DFT results

[r²SCAN+rVV10 with HSE06 band edges] R-3m PtTe(0001) on R-3m NaTmS2(0001) (remark: this method failed a lab check: a barrier's change between two metals on one substrate; 4f levels left out): n-type SBH = 2.81 eV, p-type SBH = 0.359 eV
[r²SCAN+rVV10] cubic LiI(100)/orthorhombic FeAs2(101) interface: ideal work of separation = 0.350 J/m^2, shortest nearest-neighbor distance across the interface = 2.72 Å, interface dipole = -1.10 eV
[r²SCAN+rVV10] R-3m CdCl2(0001) on P-3m1 Ge2Sb2Te5(0001): ideal work of separation = 0.195 J/m^2, shortest nearest-neighbor distance across the interface = 3.65 Å, interface dipole = -0.0213 eV
[r²SCAN+rVV10 with HSE06 band edges] tetragonal CoF2(100)/cubic Si(111) junction, coincidence cell 3: hole barrier from CoF2 into Si = -2.42 eV, electron barrier from Si into CoF2 = 1.43 eV
[r²SCAN+rVV10 with HSE06 band edges] R-3m SrSn2As2(0001) on Fm-3m MgO(100) (remark: this method failed a lab check: a barrier's change between two metals on one substrate): n-type SBH = 3.92 eV, p-type SBH = 2.78 eV
[r²SCAN+rVV10] cubic CaO(100)/monoclinic ScTaO4(11-1) interface: ideal work of separation = 1.12 J/m^2, shortest nearest-neighbor distance across the interface = 1.97 Å, interface dipole = -2.42 eV
[r2SCAN meta-GGA] antiperovskite Ca3SnO (Pm-3m, cubic): average volume per atom = 22.4 Å3/atom; vs expt.: volume = 22.59 Å³/atom (diffraction)
[r²SCAN+rVV10 with HSE06 band edges] P-31m SrSb2O6(11-20) on P312 SrGeTeO6(11-20): hole barrier from SrSb2O6 into SrGeTeO6 = 0.102 eV, electron barrier from SrGeTeO6 into SrSb2O6 = -0.290 eV
[r²SCAN+rVV10] orthorhombic ZrO2(100)/cubic PbTe(100) interface: ideal work of separation = 0.414 J/m^2, shortest nearest-neighbor distance across the interface = 2.62 Å, interface dipole = 0.336 eV
[r2SCAN meta-GGA] HfVCr intermetallic (Imma, orthorhombic): maximum magnetic moment on an individual atom = 2.03 μB, μ_0M_s = 0.00 T, modulus of the electron spin polarization P(EF) = 0.00 %
[r²SCAN+rVV10] cubic CaF2(110)/cubic Gd2O3(110) interface: ideal work of separation = 2.02 J/m^2, shortest nearest-neighbor distance across the interface = 2.22 Å, interface dipole = 0.0558 eV
[r²SCAN+rVV10] Ru(0001)/1L antimonene: unrelaxed work of separation W_sep = 1.90 J/m^2, interface distance d = 2.41 Å, WF of the contact = 5.12 eV, vacuum level shift on adding the 2D layer = -0.690 eV